First-principles data

## Ca2NiWO6 (space group P21/c), Mn substituting for Ni, 1 in 4
DFT-PBEsol results
remark: doubtful: the moment doesn't fit the electron count, so bands are partly filled on this k-mesh
calculated widest gap near the Fermi level: 0.285 eV
calculated gap between filled and empty levels: 0.000 eV

## Ba3CaF8 (space group I4/mmm), neutral vacant F site, calculated in a cell of 24 atoms
mTASK results
calculated widest gap near the Fermi level: 6.185 eV
calculated gap between filled and empty levels: 2.902 eV

## InAl7N8 (space group Pm), neutral vacant N site (site 5 of 8), calculated in a cell of 32 atoms
DFT (LDA) results
calculated widest gap near the Fermi level: 2.026 eV
calculated gap between filled and empty levels: 0.000 eV

## HfSnGe2O8 (space group C2/m), N substitutional on O (next to 1 Ge, 1 Hf and 1 Sn), substituted fraction x = 1/24
hybrid DFT (HSE06) results
calculated widest gap near the Fermi level: 2.992 eV
calculated gap between filled and empty levels: 2.992 eV
net spin moment of the cell: 1 μB
largest spin moment on one atom: 0.691 μB

## cubic antiperovskite Sr3NBi, P substitutional on N, substituted fraction x = 1/7
hybrid DFT (HSE06) results
calculated widest gap near the Fermi level: 0.935 eV
calculated gap between filled and empty levels: 0.935 eV
experiment: undoped Sr3NBi (Pm-3m): band gap 0.89 eV (powder, diffuse reflectance)

## AgBGeO4 (space group I-4), Si substituting for B, 1 in 4
hybrid DFT (HSE06) results
calculated widest gap near the Fermi level: 3.153 eV
calculated gap between filled and empty levels: 0.000 eV

## Cs2LiBi (space group Cmcm), Sn substitutional on Bi, substituted fraction x = 1/8
LC-ωPBE results
remark: doubtful: the step to a band edge, which was taken from another method's bands, may not hold here
calculated widest gap near the Fermi level: 4.745 eV
calculated gap between filled and empty levels: 4.745 eV

## Cs2AuBi (space group Cmcm)
B1WC results
calculated widest gap near the Fermi level: 1.599 eV
calculated gap between filled and empty levels: 1.599 eV